First-principles data

monoclinic PdPtGeSi (Pm, #6) by r2SCAN+rVV10 => N(E) within ~0.4 eV of EF 0.269 states/eV per atom
tetragonal TaScO4 (I-4m2, #119) by DFT-r2SCAN => lattice parameter along the a axis 3.933 angstrom, lattice parameter c 10.28 angstrom, D_calc 6.057 g/cm^3, mean nearest-neighbour distance 1.994 angstrom, average distance between Ta and its 6 nearest neighbours 1.987 angstrom
tetragonal ordered Mg0.25Cd0.25Hg0.25Zn0.25Te (I-4, #82) by rSCAN (remark: doubtful: it includes the strain energy of another functional's geometry) => heat of formation -0.58 eV/atom
CoPtSi4 (R-3m), (11-20) surface, 5.9 Å film by DFT-r2SCAN (remark: doubtful: it includes the strain energy of another functional's geometry) => surface energy 1.55 J m⁻²
In4Sb3As (P-43m) by DFT-PBEsol (remark: doubtful) => GH 13.29 GPa, VRH Young's modulus 36.32 GPa, c11 59.48 GPa, c12 38.09 GPa, c44 15.37 GPa, Poisson's ratio (Hill) 0.366
orthorhombic Au3In2CuNi6 (Pmm2, #25) by DFT-PBEsol => cell volume per atom 15.4 Å3/atom
tetragonal VNb2CN2 (I4/mmm, #139) by optB88-vdW => N(E) within ~0.4 eV of EF 0.542 states/eV per atom
hexagonal WSi2 (P6422) by r2SCAN+D3(BJ) (remark: doubtful: the gap is so narrow that the bands may be crossed or inverted) => calculated smallest valence-to-conduction band gap at the same k-point 0.842 eV
orthorhombic HfMgB4 (Pmmm, #47) by PW91 => N(E) within ~0.4 eV of EF 0.215 states/eV per atom
PtMo, thin (001)-oriented layer, ~10 Å slab cut parallel to {10-10} of the hexagonal parent structure, with Ge occupying the outermost Pt sites by optB86b-vdW => N(E) within ~0.2 eV of EF 0.686 states/eV per atom
monoclinic ordered InTe0.25Se0.25S0.5 (Cm, #8) by PBE+D3(BJ) => calculated smallest valence-to-conduction band gap at the same k-point 0.505 eV
monoclinic ReTaS4 (Pm, #6), ultrathin sheet, 1 monolayer by HSEsol => conduction band minimum below the vacuum level 4.68 eV
TiZnGa2 (P4/mmm), neutral Zn-on-Ti antisite, 32-atom cell, from the pure elements by DFT-PBEsol (remark: doubtful: it includes the strain energy of another functional's geometry) => formation enthalpy 2.67 eV
hexagonal WN (P6_3mc, #186), C at the N position (C_N), 1-in-18 replacement by DFT-PBEsol => lattice parameter along the a axis 2.901 angstrom, lattice parameter c 6.387 angstrom, avg. dopant–NN distance (4 neighbors) 2.042 angstrom, ΔV_atom/V_atom 0.425 %
monoclinic ordered Sb2S1.5TeSe0.5 (Pm, #6) by r2SCAN+D3(BJ) => D_calc 5.387 g/cm^3, mean nearest-neighbour distance 2.620 angstrom, lattice parameter along the a axis 11.54 angstrom, b-axis lattice constant 3.999 angstrom, lattice parameter c 12.26 angstrom, conventional unit-cell parameter β 91.56 deg
orthorhombic SnInAg6 (Pmm2, #25), Mg at the In position (Mg_In), 1-in-4 replacement by DFT (LDA) (remark: doubtful: it includes the strain energy of another functional's geometry) => energy of substitution -0.88 eV
C49 TiSi2 (Cmcm), Ge substituting for Si (next to 4 Si and 4 Ti), 25% Ge by DFT-PBE => N(E) within ~0.4 eV of EF 0.320 states/eV per atom
monoclinic GeSi2O6 (C2, #5), neutral Ge monovacancy (V_Ge), 36-atom supercell by HSE06@PBE => calculated maximum gap around the Fermi energy 3.685 eV, calculated ε(lowest unoccupied) − ε(highest occupied) 1.091 eV, total spin moment per cell 4 μB, maximum site-projected spin moment 0.537 μB
Zr2Si (I4/mcm), (101) surface, 10.3 Å film by DFT (LDA) (remark: doubtful: it includes the strain energy of another functional's geometry) => surface energy 2.27 J m⁻²
orthorhombic B4N3As (Pmm2, #25), Ge at the B position (Ge_B) (next to 4 N), x_Ge = 6.25% by DFT-PBE (remark: doubtful) => N(E) within ~0.4 eV of EF 0.070 states/eV per atom
HfSnSe2S2, sheet by DFT-PBE (remark: doubtful: it includes the strain energy of another functional's geometry) => mixing enthalpy ΔH_mix with respect to HfSnSe4 and HfSnS4 in the same 2D structure 3.380 meV per atom
rhombohedral ordered Ge0.75Si0.25 (R3m, #160), (11-20) surface plane, H-capped slab of thickness 4.0 Å by DFT-PBEsol => E_surf with the bulk solid and H2 molecules as reference states 0.299 J m⁻²
AlGaO3 (R3c), (11-20) surface, 7.3 Å film by PBEsol+D3(BJ) => calculated smallest valence-to-conduction band gap at the same k-point 2.221 eV; vs lab value: AlGaO3 (alloy, R-3c): band gap = 6.45 eV (film, XPS energy-loss onset)
monoclinic ordered MgIn2Sb0.25As0.75 (Cm, #8) by DFT-PBEsol => average distance between Sb and its 7 nearest neighbours 3.004 angstrom, average distance between As and its 7 nearest neighbours 2.848 angstrom